DFT results

When nickel monoaluminide (NiAl) (space group R-3m) is calculated with optB88-vdW, the volume is 13 A^3/atom. In experiments on NiAl (Pm-3m), the volume is 11.96 Å³/atom (diffraction).